[AM05] Co2MnGe (Fm-3m): spin magnetic moment of Co = 1.03 μB, spin magnetic moment of Mn = 2.90 μB; vs observed: ordered moment 0.93 μB (for Co, XMCD), ordered moment 3.25 μB (for Mn, XMCD)
[GGA-PBEsol] Sc5Pb3 (P6_3/mcm, hexagonal): E_form = -0.54 eV/atom; vs observed: formation enthalpy -490.4 kJ/mol (high-temperature direct synthesis calorimetry)
[rVV10] V5Si3 (I4/mcm, tetragonal): lattice parameter a = 9.416 Å, cell parameter along the c axis = 4.739 Å; vs observed: a = 9.428, c = 4.75 Å (T1, tetragonal)
[GGA-PBE] B2 LaAg: C33 = 60.7 GPa, C44 = 21.8 GPa, C66 = 21.8 GPa; vs observed: C44 20.9 GPa (270 K, elastic constant measurement)
[DFT-LDA] orthorhombic CuGeO3: lattice parameter a = 8.087 Å, cell parameter along the b axis = 2.938 Å, cell parameter along the c axis = 4.783 Å; vs observed: a = 8.5, b = 2.93, c = 4.8 Å (diffraction, on the paper's own axes)
[AM05] orthorhombic NaBF4: volume = 12.8 Å3/atom; vs observed: volume 12.11 Å³/atom (diffraction)
[HSE] PbB4O7 (Pmn2_1, orthorhombic): lattice parameter a = 10.859 Å, cell parameter along the b axis = 4.455 Å; vs observed: a = 10.86, b = 4.463, c = 4.251 Å (293 K, diffraction, on the paper's own axes)
[PBE0] SrZrO3 (Pnma, orthorhombic): lattice parameter a = 5.827 Å, cell parameter along the b axis = 8.193 Å, cell parameter along the c axis = 5.779 Å; vs observed: a = 5.821, b = 8.208, c = 5.801 Å (orthorhombic perovskite, Pnma setting, powder XRD, on the paper's own axes)
[r2SCAN with spin-orbit coupling] ZrSeS (P3m1, trigonal), geometry from r2SCAN plus rVV10 nonlocal correlation: computed band gap = 0.81 eV; vs observed: ZrSeS (P-3m1): band gap 1.46 eV (single crystal, n-type, approximate)
[optB88-vdW] Ag2PdO2 (Immm, orthorhombic): lattice parameter a = 3.033 Å, cell parameter along the b axis = 4.578 Å, cell parameter along the c axis = 10.049 Å; vs observed: a = 3.008 Å (X-ray powder diffraction, on the paper's own axes)
[rev-vdW-DF2] L12 LaPd3: E_form = -0.82 eV/atom
[BLYP] zinc-blende AlP (F-43m): volume = 21.5 Å3/atom
[GGA-PBEsol] sursassite (Mn2Al3Si3O11(OH)3): spin magnetic moment of Mn = 4.12 μB
[rVV10] galena (PbS) (remark: without LO-TO splitting): highest-frequency Γ mode without LO–TO splitting = 62 cm^-1; vs observed: highest zone-centre phonon 65 cm⁻¹ (at 300 K)
[optB88-vdW] vulcanite CuTe: lattice parameter a = 3.252 Å, cell parameter along the b axis = 4.015 Å, cell parameter along the c axis = 7.187 Å; vs observed: a = 3.155, b = 4.092, c = 6.956 Å (diffraction, on the paper's own axes)
[r2SCAN0] berndtite (SnS2) (P-3m1, trigonal): computed min. direct gap = 3.72 eV; vs observed: smallest direct gap 2.88 eV (CdI2 type, single crystal, forbidden direct transitions, optical absorption)